Calculated properties

r2SCAN+rVV10 run on zinc-blende tin carbide finished: V/N = 16.0 Å³ per atom
r2SCAN meta-GGA run on LaF (lanthanum monofluoride) (P-3m1, no. 164) finished: V/N = 23.5 Å³ per atom
r2SCAN+rVV10 run on MnCoSe3 (Pmn2_1, no. 31) finished: V/N = 19.4 Å³ per atom
r2SCAN+U+rVV10 run on TiGa2O4Se (I4/mmm, no. 139) finished: V/N = 14.0 Å³ per atom
r2SCAN meta-GGA run on Al3Zr5C2 (Pmmn, no. 59) finished: V/N = 17.3 Å³ per atom
r2SCAN+U run on NiWSiO6 (Cc) finished: V/N = 11.0 Å³ per atom
r2SCAN+U run on Tc3VTi6O20 (I4_1md, no. 109) finished: V/N = 10.6 Å³ per atom
r2SCAN+U run on VYNaO4 (P-42_1m, no. 113) finished: V/N = 12.1 Å³ per atom
r2SCAN+rVV10 run on CoMgS2 (P6_3/mmc, no. 194) finished: V/N = 16.5 Å³ per atom
HSE06 hybrid DFT run on NbV7O8 (I-42m) finished: V/N = 10.0 Å³ per atom
r2SCAN+U+rVV10 run on TiBiSiO5 (P-1, no. 2) finished: V/N = 13.6 Å³ per atom
r2SCAN+U run on VAl2Li2O5 (R3m, no. 160) finished: V/N = 8.5 Å³ per atom
DFT (PBEsol) run on GaTi4B6 (Cmmm, no. 65) finished: V/N = 9.5 Å³ per atom
r2SCAN meta-GGA run on CuMoN2 (P63/mmc) finished: V/N = 9.7 Å³ per atom
r2SCAN meta-GGA run on Ti9C2O4 (P-3c1, no. 165) finished: V/N = 11.3 Å³ per atom
r2SCAN meta-GGA run on MoTi2Te4 (C2/m, no. 12) finished: V/N = 24.9 Å³ per atom
r2SCAN meta-GGA run on CaRuSiSe5 (Pc) finished: V/N = 24.8 Å³ per atom
r2SCAN meta-GGA run on Bi2O3 (bismuth oxide) (P2_1/c, no. 14) finished: V/N = 18.6 Å³ per atom; vs lab value: volume 16.47 Å³/atom (diffraction)
r2SCAN+rVV10 run on Ge2SiP4 (P-3m1, no. 164) finished: V/N = 19.6 Å³ per atom
r2SCAN meta-GGA run on ordered inverse spinel zinc orthotitanate finished: V/N = 10.8 Å³ per atom; vs lab value: volume 10.81 Å³/atom (diffraction)
r2SCAN meta-GGA run on Cr5B (P-3m1, no. 164) finished: V/N = 11.2 Å³ per atom
r2SCAN meta-GGA run on FeWSi2 (P4/nmm, no. 129) finished: V/N = 12.8 Å³ per atom
r2SCAN meta-GGA run on WAlAuO6 (P2_1/m, no. 11) finished: V/N = 12.8 Å³ per atom
r2SCAN meta-GGA run on Ga3Cu5Cr2 (Pmm2, no. 25) finished: V/N = 12.9 Å³ per atom